Br2ScSe2 [P-1]
functional: r2SCAN+rVV10
CBM effective mass: 3.30 m₀

MnPd6Te [P4/mmm]
functional: r2SCAN
magnetic moment per atom: 0.00 μB per atom

F6K2W [C2/m]
functional: r2SCAN+U
cell volume per atom: 15.1 Å^3/atom

Ce4PbS8 [C2/m]
functional: r2SCAN+rVV10
shortest Ce–S bond length: 2.71 Å
shortest Pb–S bond length: 2.94 Å

Cs2Au3Sb4 [Fmmm], 121Sb Mössbauer spectrum
functional: r2SCAN+rVV10
Sb Mössbauer shift δ (w.r.t. InSb): -1.10 mm/s
antimony nuclear quadrupole coupling e²Qq: -5.89 mm/s
Vzz(Sb): 13.4 ×10²¹ V/m²
EFG asymmetry parameter η at the Sb site: 0.33

C12H20Cl2PdS2 [P-1]
functional: r2SCAN+rVV10
cell volume per atom: 9.4 Å^3/atom

MoO5V [Cm]
functional: r2SCAN+U
largest sphere-integrated spin magnetisation: 0.63 μ_B
experimental value: MoO5V (P4/n): ordered moment 0.41 μB (for V, 2 K, neutron powder diffraction)

Mg15Mn [P-6m2]
functional: r2SCAN
computed energy gap: 0.00 eV